First-principles data

formula; symmetry; case; experiment; theory; remark; calculated direct gap Eg,dir [eV]
tetragonal TiBaO₃; -; -; smallest direct gap 3.13 eV (tetragonal, single crystal, 298 K, from k^2 extrapolation, optical absorption edge); revPBE; -; 2.442
Ba2ZrTiO6; Pmm2; +1.5% uniaxial strain along [001], other dimensions held; -; HSE; -; 4.317
cubic BiRb₃; -; uniaxial strain ε = -1.6% along [110]; -; GGA-PBEsol; doubtful: the gap is so narrow that the bands may be crossed or inverted; 0.226
AlYN₂; R-3m, no. 166; -; -; GGA-PBE; -; 2.105
PbSeO3; P21/m; -; band gap 3.17 eV; HSE06@PBE; -; 3.904
YAl5N6; R32; -; -; LAK; -; 3.050
ordered Hf₀.₅Zr₀.₅O₂; P-4m2, no. 115; 12 GPa; -; vdW-DF; -; 4.293
SiO₂; Cc, no. 9; -4.5% strain along the [100] axis, no transverse cell relaxation; unstrained SiO2 (P42/mnm): optical gap 8.75 eV (single crystal, 290 K, optical absorption threshold); GGA-PBEsol; -; 5.646
GeZnSSe; P-6m2, no. 187; at the lattice parameters of SnZnSSe; -; optB88-vdW; doubtful: the gap is so narrow that the bands may be crossed or inverted; 0.147
Cd₄PbSe₅; Imm2, no. 44; biaxially strained by +0.75% in the (010) plane; -; HSE06@PBE; -; 1.908
Sr₃As₄; Fdd2, no. 43; -; -; GGA-PBEsol; -; 0.762
Cd2As3I; C2/c; +4.5% biaxial strain in the (001) plane, other dimensions held; -; GGA-PBEsol; -; 0.833